Computed values

When a neutral Ca vacancy in Ca2Cu4Zn3Al (P-4m2) (30-atom cell) is calculated with PBEsol, the electronic DOS in a window of about ±0.4 eV centered on the Fermi energy is 0.433 states/eV per atom. We ran PBEsol on ordered CdSe0.2Te0.8 (Imm2) (remark: without LO-TO splitting) and found that its maximum zone-center phonon frequency (no LO-TO splitting) is 179 cm^-1. When Lu substituting for Ti in cubic SrTiO3 (Pm-3m) (1 in 8) is calculated with r²SCAN, the substitution energy E_sub is 2.93 eV. When MoNi5 (Cmmm) is calculated with r2SCAN+rVV10, the electronic DOS in a window of about ±0.4 eV centered on the Fermi energy is 1.029 states/eV per atom. We ran HSE06 on a neutral Pt vacancy in TiCoPtAl (I-4m2) (32-atom cell) and found that its electronic DOS in a window of about ±0.4 eV centered on the Fermi energy is 0.254 states/eV per atom. We ran r2SCAN+SOC on a Te dopant on an As site (Te_As) in AsCdGePSn (P1) (1 in 7) and found that its electronic DOS in a window of about ±0.4 eV centered on the Fermi energy is 0.135 states/eV per atom. When a (001)-oriented surface of Al2Ru (I4/mmm) (16.8 Å film) is calculated with revTPSS, the WF is 3.06 eV. When a (100)-oriented surface of ordered SrS0.2Se0.8 (I4/mmm) (6.5 Å film) is calculated with rMS-RPBEl, the electron affinity χ is 1.96 eV. When CdPbS2 (P4/mmm) is calculated with SCAN+rVV10, the average volume per atom is 23.1 Å³/atom. We ran r²SCAN on an Au dopant on a Pt site (Au_Pt) in Cu3La2Pt (Fmmm) (1 in 6) and found that its unit-cell parameter a is 7.779 Å, its b-axis lattice constant is 8.697 Å, its c is 15.01 Å, its average bond length at the dopant site (3 nearest neighbors) is 2.599 Å and its ΔV_atom/V_atom is 0.443 %. We ran PET-OMat-S (machine-learned potential) on NiO4W (C2/m) and found that its K_0 is 128 GPa. Experimentally, NiO4W (monoclinic wolframite, P2/c) has a bulk modulus of 137 GPa (powder, high-pressure synchrotron XRD). We ran HSE03 on a (010)-oriented surface of GePtTe (Pca21) (12.6 Å film) (remark: doubtful: the gap is so narrow that the bands may be crossed or inverted) and found that its calculated smallest direct gap is 0.625 eV. We ran HSE06 on As5In6Sb (C2) and found that its calculated widest band gap in the vicinity of the Fermi level is 0.282 eV and its calculated occupied-unoccupied gap is 0.282 eV. We ran PBEsol on Cd6S5Te (C2) and found that its formation enthalpy is -0.58 eV per atom. When neutral interstitial K (K_i) in Ag3C6K2N6Na (P-31m) (54-atom cell, from the pure elements) is calculated with PET-OMAD-S (machine-learned potential), the E_f is -2.40 eV. When a slab model of the (110) surface of InLaMgSr (about 14 Å thick) is calculated with r²SCAN, the WF is 3.17 eV. When a (100)-oriented surface of CuRhTi6 (I4/mmm) (10.6 Å film) is calculated with HSE06, the calculated band gap is 0.00 eV. When a (100)-oriented surface of Fe2MnNi3 (C2/m) (7.4 Å film) is calculated with r2SCAN+rVV10, the electronic DOS in a window of about ±0.2 eV centered on the Fermi energy is 0.803 states/eV per atom, the spin polarization P close to the Fermi level is -56.76 % and the largest on-site spin moment is 3.713 μ_B. We ran MGGAC on Al6Co2Ni3Ru (P2/m) and found that its electronic DOS in a window of about ±0.4 eV centered on the Fermi energy is 0.341 states/eV per atom, its spin polarization P close to the Fermi level is 19.51 % and its largest on-site spin moment is 0.717 μ_B. When CoGe2La (Cmcm) is calculated with LDA, the calculated band gap is 0.00 eV. When Ti2VAu (Ama2) is calculated with r²SCAN, the average volume per atom is 15.6 Å³/atom. When Sr substituting for Cd in zinc-blende CdS (F-43m) (1 in 16) is calculated with PET-OMat-S (machine-learned potential), the substitution energy E_sub is -2.26 eV. We ran PBEsol on a Na dopant on a Zr site (Na_Zr) (9-fold site) in Ga5Zr3 (Cmcm) (1 in 12) and found that its substitution energy E_sub is 2.40 eV. When C2NTi9Zn3 (P-3m1) is calculated with r²SCAN, the ρ is 5.234 g/cm³, the average nearest-neighbor distance ⟨d_NN⟩ is 2.232 Å, the unit-cell parameter a is 5.836 Å, the c is 7.152 Å, the mean nearest-neighbour (NN) distance of nitrogen for a coordination number of 6 is 2.055 Å and the mean nearest-neighbour (NN) distance of carbon for a coordination number of 6 is 2.068 Å. We ran HSE06 on neutral H at an interstitial site (H_i) in Ge4Si9Sn (R3m) (42-atom cell) and found that its electronic DOS in a window of about ±0.4 eV centered on the Fermi energy is 0.075 states/eV per atom. We ran r²SCAN on MoNi6Zn (P4/mmm) and found that its unit-cell parameter a is 3.570 Å, its c is 7.072 Å, its ρ is 9.458 g/cm³, its average nearest-neighbor distance ⟨d_NN⟩ is 2.509 Å and its mean nearest-neighbour (NN) distance of nickel for a coordination number of 12 is 2.517 Å. We ran r²SCAN on Al3Ga3PAs5 (R3) and found that its average volume per atom is 22.4 Å³/atom. When a (010)-oriented surface of MnS4TiV (Cm) (6.5 Å film) is calculated with PBEsol (remark: doubtful), the electronic DOS in a window of about ±0.2 eV centered on the Fermi energy is 0.628 states/eV per atom, the spin polarization P close to the Fermi level is -17.50 % and the largest on-site spin moment is 2.884 μ_B. We ran BEEF-vdW on a neutral H interstitial in LiLa2RuO6 (P21/c) (40-atom cell) (remark: not the ground state) and found that its calculated widest band gap in the vicinity of the Fermi level is 0.215 eV and its calculated occupied-unoccupied gap is 0.000 eV. We ran r2SCAN+rVV10 on ordered Sn1.5Ge2.5C (Imm2) (remark: doubtful: it includes the strain energy of another functional's geometry) and found that its formation enthalpy is 0.55 eV per atom. We ran HSE06 on BaO14Sr5Ti4 (Cmmm) and found that its formation enthalpy is -3.25 eV per atom. When Lu4O4Te3 (C2/m) is calculated with PBEsol (remark: doubtful: the k-mesh, or the interpolation on it, may be too coarse), the median optical excitation energy is 1.240 eV.